Compound  Symmetry  Case  Theory  Volume [Å³ per atom]  experimental value
Fe3CoB4  Pc, monoclinic  -  PET-OMat-S (machine-learned potential)  7.9  -
Ta3FeS6  P6_322, hexagonal  -1% uniaxial strain parallel to [0001]  PET-OMat-S (machine-learned potential)  16.5  -
CuBiPCl  P3m1, trigonal  -  LDA  24.6  -
ordered CuS0.5Se0.5  P3m1, trigonal  pressure: 10 GPa  PBEsol  16.3  -
BaS2  Cmcm  -  PBE  33.1  BaS2 (C2/c): volume = 29.04 Å³/atom (diffraction)
CaPbF4  R-3m  -2% biaxial strain in the (0001) plane  PBEsol  14.9  -
NaLiSbNbO6  R3, rhombohedral  -  PBE  11.5  -
cubic SrSnO3  Pm-3m  at 2.5 GPa  MACE-MPA-0 (machine-learned potential)  13.6  SrSnO3 (Pnma) at ambient pressure: volume = 13.07 Å³/atom (diffraction)
HfTiGe2  Pmma  -  PET-OMAD-S (machine-learned potential)  17.0  -
Zr2TiN3  P2_1/m, monoclinic  ε_biax = -2% in the (010) plane  SevenNet-0 (machine-learned potential)  11.2  -
Mn3Ni6InGa2  P-3m1, trigonal  ε_biax = -2.4% in the (0001) plane  MACE-MPA-0 (machine-learned potential)  12.6  -
Y4Bi2NbSbSe14  C2/m, monoclinic  -  SevenNet-0 (machine-learned potential)  28.5  -
In2GeSiO7  Cm, monoclinic  +1% uniaxial strain parallel to [010]  SevenNet-l3i5 (machine-learned potential)  12.9  -
ordered Cd0.5Hg0.5Te  P3m1, trigonal  -  LDA  33.4  -
ilmenite-type ZnSnO3  R-3  +1% biaxial strain in the (10-10) plane  PBEsol  11.6  -
cubic double perovskite La2CoFeO6  -  -  PBE  11.6  -